First-principles data

DFT-r2SCAN run on tetragonal Ag5MgSr (No. 119) finished: calculated energy gap = 0.00 eV
DFT-r2SCAN run on Pd9Si2 (Pnma) finished: calculated energy gap = 0.00 eV
DFT-HSE06 run on Sr24YIr7O48 (P-1) finished: calculated energy gap = 0.00 eV
G0W0 with spin-orbit coupling run on chalcopyrite AlLiTe2 finished: calculated energy gap = 3.52 eV
DFT-r2SCAN run on CSeZr2 MAX phase finished: calculated energy gap = 0.00 eV [experiment: band gap = 0 eV (211 MAX phase, hexagonal, metallic, no gap)]
r2SCAN+rVV10 run on orthorhombic ordered Cs0.5Na2.5As (No. 71) finished: calculated energy gap = 0.28 eV
DFT-r2SCAN run on MgNi2-type Co2Ta finished: calculated energy gap = 0.00 eV
DFT-HSE06 run on Zn2GaO2N (Cmc21) finished: calculated energy gap = 2.39 eV
DFT-r2SCAN run on tetragonal Eu4LaO5 (No. 139) finished: calculated energy gap = 0.00 eV
r2SCANh run on Zn2TaN3 (Cmc21) finished: calculated energy gap = 3.43 eV [experiment: Zn2TaN3 (alloy, P63mc): band gap = 2.4 eV (film, UV-Vis absorption)]
HSEsol run on CsLuCdTe3 (Cmcm) finished: calculated energy gap = 2.11 eV
DFT-HSE06 run on CsCl-type YSb (Pm-3m) finished: calculated energy gap = 0.00 eV